GW (G₀W₀@HSE06) gives neutral Pt_Se in HfPtS₂Se₂ in P3̄m1 (24-atom cell) a calculated widest gap near the Fermi level of 1.054 eV and a calculated gap between filled and empty levels of 1.054 eV.
HSE06 predicts that Te substituting for Se in HgZnSSe in P2221 (25% Te) has a calculated widest gap near the Fermi level of 0.894 eV and a calculated gap between filled and empty levels of 0.894 eV.
Measurements on undoped CuCNS (beta, hexagonal (rhombohedral), R3m) find a band gap of 3.6 eV (powder, UV-visible absorption). GW (G₀W₀@r2SCAN) predicts that In_Cu in β-CuCNS in R3m (1 in 8) has a calculated widest gap near the Fermi level of 3.173 eV and a calculated gap between filled and empty levels of 3.173 eV.
DD-r2SCANH predicts that B₄P₂AsSb in P4̄m2 has a calculated widest gap near the Fermi level of 1.363 eV and a calculated gap between filled and empty levels of 1.363 eV.
DD-r2SCANH gives neutral V_O in SrSbAsO₆ in P312 (27-atom cell) a calculated widest gap near the Fermi level of 5.007 eV and a calculated gap between filled and empty levels of 5.007 eV.
HSE06+D3(BJ) predicts that ordered W₀.₅Mo₀.₅S₀.₅Se₁.₅ in Pmm2 has a calculated widest gap near the Fermi level of 1.188 eV and a calculated gap between filled and empty levels of 1.188 eV.
DD-r2SCANH predicts that a neutral C vacancy in RbLaSiC4N8 in I-4 (30-atom cell) has a calculated widest gap near the Fermi level of 4.420 eV, a calculated gap between filled and empty levels of 4.420 eV, a net spin moment of the cell of 2 μB and a largest spin moment on one atom of 0.725 μB.
HSE06 predicts that neutral V_O (2-fold site) in BaO₈Cl₂ in Fddd (44-atom cell) has a calculated widest gap near the Fermi level of 7.445 eV and a calculated gap between filled and empty levels of 7.445 eV.
MS-B86bl predicts that neutral Xeᵢ in K₂CdPbO₄ in P2/m (32-atom cell) has a calculated widest gap near the Fermi level of 1.452 eV and a calculated gap between filled and empty levels of 1.452 eV.
Experiment gives undoped TlAsTe2 (amorphous) an optical gap of 0.62 eV (300 K). HSE06 predicts that neutral Te_Tl in TlAsTe₂ in R3m (28-atom cell) has a calculated widest gap near the Fermi level of 0.238 eV and a calculated gap between filled and empty levels of 0.000 eV.
HSE06 gives Pb substituting for Sn in Zn2SnSiO6 in C2 (1 in 4) a calculated widest gap near the Fermi level of 3.178 eV and a calculated gap between filled and empty levels of 3.178 eV.
LDA predicts that Ga₃SiCN₃ in Pm has a calculated widest gap near the Fermi level of 2.588 eV and a calculated gap between filled and empty levels of 2.588 eV.